Simulation summary

According to a symmetry test for piezoelectricity, γ-magnesium hydride in Pbcn, No. 60 has a largest ratio of the squared effective piezoelectric coefficient e31,f to the absolute permittivity of 0.0 GPa, a dh of 0.0 pC/N, a largest shear component of the piezoelectric tensor dij of 0.0 pC/N and a max. thickness-shear k² of 0.0 %.
At the r²SCAN+rVV10 level, TaWO₅(ClO₂) in P1̄, No. 2 (remark: without LO-TO splitting) shows a highest Γ-point phonon frequency of 993 cm^-1.
At the r²SCAN+D4 level, GaNbCl₆ in R3̄, No. 148 shows a heat of formation of -1.36 eV/atom.
At the r2SCAN meta-GGA level, K₂TaSbO₆ in R3, No. 146 shows an atomic volume of 15.4 Å^3/atom.
According to r²SCAN+rVV10, TcAlSi in P4/nmm, No. 129 (remark: or more) has a largest principal effective mass of holes of 50 m_0.
At the r2SCAN meta-GGA level, Sc2OsPt in Fm-3m shows a plasma energy ħω_p (r2SCAN) of 3.50 eV, a phonon-limited resistivity at 77 K from the Ziman formula (r2SCAN) of 0.72 micro-ohm cm, a temperature coefficient of the phonon-limited resistivity at 300 K in r2SCAN of 0.372 % per K, a τ_Drude (300 K, r2SCAN) of 83.2 fs, a r2SCAN electrical resistivity anisotropy ratio (max/min) of 1 and a ρph(300 K) along the best-conducting direction (r2SCAN) of 4.80 micro-ohm cm.
At the optB86b-vdW level, β-selenium dioxide shows a theoretical smallest direct band-gap energy Eg,dir of 3.66 eV.
At the r²SCAN+rVV10, averaged at 300 K level, InGeS in R3̄m, No. 166 shows an avg. mh* of 0.28 m_0.
According to DFT (PBEsol), CsAc2CuS4 in Cmcm (element: Cu) has a lowest PBEsol frequency among zone-center optical phonons and cell-doubling modes of 21 cm^-1.
According to r²SCAN+rVV10, KLiPdSb2 in Cmcm has a heat of formation of -0.54 eV/atom.
At the r²SCAN+rVV10 level, potassium germanium bromide (KGeBr₃) in R3c, No. 161 shows a magnetic moment of 0.00 μ_B/atom.
At the HSE06 hybrid DFT level, Mg₂NF in I4₁/amd, No. 141 shows an electronic part of the relative permittivity (εel) of 3.34, a lowest zone-centre optical mode frequency of 126 cm^-1 and a highest zone-centre phonon wavenumber with the longitudinal-optical (LO) correction of 703 cm^-1.
According to r²SCAN+rVV10, PdSiAs in P2₁3, No. 198 has a density of 6.66 g/cm^3, a formation energy with respect to competing phases of 225 meV atom⁻¹, a cohesive energy per atom of 4.28 eV/atom and an electronic density of states at the Fermi level N(EF) of 0.65 per eV per atom.
According to r²SCAN+rVV10 with independent particles and HSE06's gap, at long wavelengths, Ge₇SiAs₈Se₈ in Fdd2, No. 43 (gap: HSE06, wavelength: 589, thickness: 500) has a zero-frequency IPA refractive index n(0) of 2.97 and a zero-frequency birefringence at the independent-particle level of 0.124.
At the r²SCAN+rVV10, from the Fermi surface level, Ca₂Ni(CN₂)N in P4/mbm, No. 127 shows a mean plasma energy ħω_p of 2.33 eV.
According to r²SCAN+rVV10, rubidium magnesium chloride (RbMgCl₃) in P6₃/mmc, No. 194 has a density of 2.79 g/cm^3, a formation energy with respect to competing phases of 5 meV atom⁻¹ and a cohesive energy per atom of 3.62 eV/atom. When RbMgCl3 (6H, P63/mmc) is measured, the density is 2.77 g/cm³ (single crystal).
According to r²SCAN+rVV10, Cs2Bi2ZnS5 in Pnma has a magnetic moment of 0.00 μ_B/atom.
At the r2SCAN meta-GGA level, calcium pyrotantalate (Ca₂Ta₂O₇) in P2₁, No. 4 (remark: without LO-TO splitting) shows a highest Γ-point phonon frequency of 901 cm^-1.
According to r2SCAN meta-GGA, Sn2WO5 in P212121 (no spin) has an atomic volume of 15.0 Å^3/atom.
According to DD-r²SCANH with spin-orbit coupling, barium tantalum oxynitride (BaTaO₂N) in P4mm, No. 99 has a theoretical electronic band gap of 3.10 eV. Experiment gives BaTaO2N (perovskite, Pm-3m) an optical gap of 1.9 eV (powder, from absorption onset wavelength, diffuse reflectance).
At the r2SCAN meta-GGA level, BaCaPd₄ in F4̄3m, No. 216 shows an atomic volume of 20.2 Å^3/atom.
According to r2SCAN meta-GGA, Sr₄NiPdCu₂ in Pmm2, No. 25 has an atomic volume of 27.3 Å^3/atom.
At the r²SCAN+rVV10 level, YAgTe₂ in R3̄m, No. 166 shows an atomic volume of 28.9 Å^3/atom.
According to HSE06, on the structure from r²SCAN+rVV10, of the electrons alone, at long wavelengths, wurtzite InAs in P63mc has a birefringence at the HSE06 level of 0.049 and a n_HSE06 of 3.360. In the lab, InAs (F-43m) shows a refractive index of 3.5 (approximate).
According to r²SCAN+rVV10, Cs₂KAu₃Sb₂ in R3̄m, No. 166 has a density of 6.77 g/cm^3, a formation energy with respect to competing phases of 61 meV atom⁻¹ and a cohesive energy per atom of 2.93 eV/atom.
According to r²SCAN+rVV10, AgPbCl₃ in R3c, No. 161 has a magnetic moment of 0.00 μ_B/atom.
At the HSE06 hybrid DFT level, AgAu3O6 in I41/a shows a theoretical band-gap energy (incl. SOC) of 0.56 eV.
At the r2SCAN meta-GGA level, CaPdTl in P6̄2m, No. 189 shows an atomic volume of 23.1 Å^3/atom.
According to r2SCAN meta-GGA, CaHgSn₆ in Fm3̄m, No. 225 has a heat of formation of -0.04 eV/atom.
At the r²SCAN+rVV10 level, BiTaS2 in P63/mmc shows a negative of the ratio of the real to the imaginary part of the permittivity at 633 nm of 0.19 and a reflectance R at λ = 633 nm of 47 %.
At the r²SCAN, for the best-conducting or the mean polarisation level, ScRh6Ir in Fm-3m shows an energy of the lowest-lying plasmon mode for the most conducting or the mean polarization of 9.69 eV.
According to r2SCAN meta-GGA, wurtzite ZnTe in P63mc has an atomic volume of 28.6 Å^3/atom. When ZnTe (P63mc) is measured, the volume is 27.59 Å³/atom (diffraction).